Simulation summary

GaLuO$_{3}$ (Imm2) was studied in r2SCAN+D3(BJ), where its energy of formation equals -2.91 eV per atom.
Within SevenNet-l3i5 (machine-learned potential), ZrSiC$_{2}$ (P6$_{3}$mc) is found to have a lowest optical phonon at the zone centre (negative if imaginary) of 51.54 cm⁻¹.
SnC (P6$_{3}$mc) (+3% shear strain between [1-100] and [11-20]) was studied in DFT-PBEsol, where its mean distance to the nearest neighbour equals 2.171 Å, its shortest distance from C to its first shell of neighbours equals 2.170 Å and its longest distance from C to its first shell of neighbours equals 2.188 Å.
Within DFT (r2SCAN), Hf$_{6}$CN$_{3}$ (Pm) is found to have an energy of formation of -1.52 eV per atom.
Within DFT-PBE, SiO$_{2}$ (Fd$\bar{3}$m) is found to have a lowest optical phonon at the zone centre (negative if imaginary) of -86.10 cm⁻¹, a mean electronic relative permittivity of 2.075, a long-wavelength refractive index (mean over directions) of 1.441 and a birefringence (extraordinary less ordinary index) of 0.000. As measured, SiO2 (Fd-3m) has a refractive index of 1.466 (high-temperature cristobalite (cubic), at 589 nm, high-temperature form). As measured, SiO2 (phase not stated) has an electronic permittivity of 2.3 (from n squared) and a size of the birefringence of 0.009.
post-perovskite CaIrO$_{3}$ (at 8 GPa) was studied in DFT-PBE, where its lattice constant a equals 3.177 Å, its lattice constant b equals 9.653 Å, its lattice constant c equals 7.271 Å, its density equals 8.349 g/cm³, its mean distance to the nearest neighbour equals 2.068 Å and its shortest distance from O to its first shell of neighbours equals 1.971 Å. In experiments on CaIrO3 (Cmcm), a = 3.147, b = 9.869, c = 7.302 Å (298 K, diffraction, on the paper's own axes).
ZrGeSi$_{4}$N$_{8}$ (R3m) (+1% biaxial strain in the (11-20) plane) was studied in DFT-PBEsol, where its calculated band gap equals 1.12 eV.
Li4H3O3Cl (P21/m) was studied in PW91, where its energy of formation equals -1.75 eV per atom.
Sr$_{2}$SbH (P4/mmm) was studied in DFT-PBEsol (remark: without LO-TO splitting), where its top optical phonon equals 680 cm⁻¹.
Within DFT (r2SCAN), MgZnO$_{2}$ (Pmc2$_{1}$) (+3% uniaxial strain along [100], other dimensions held) is found to have a mean distance to the nearest neighbour of 1.987 Å, a shortest distance from Mg to its first shell of neighbours of 1.985 Å and a longest distance from Mg to its first shell of neighbours of 1.997 Å.
MnFePtNi (Cmmm) (at 1.5 GPa) was studied in DFT (LDA), where its lattice constant a equals 7.141 Å, its lattice constant b equals 10.05 Å, its lattice constant c equals 2.563 Å, its density equals 13.17 g/cm³ and its mean distance to the nearest neighbour equals 2.353 Å.
Within SevenNet-0+D3(BJ) (machine-learned potential), WMoS$_{2}$Te$_{2}$ (P3m1) (-0.75% biaxial strain in the (0001) plane) is found to have a volume of 20.0 Å³ per atom.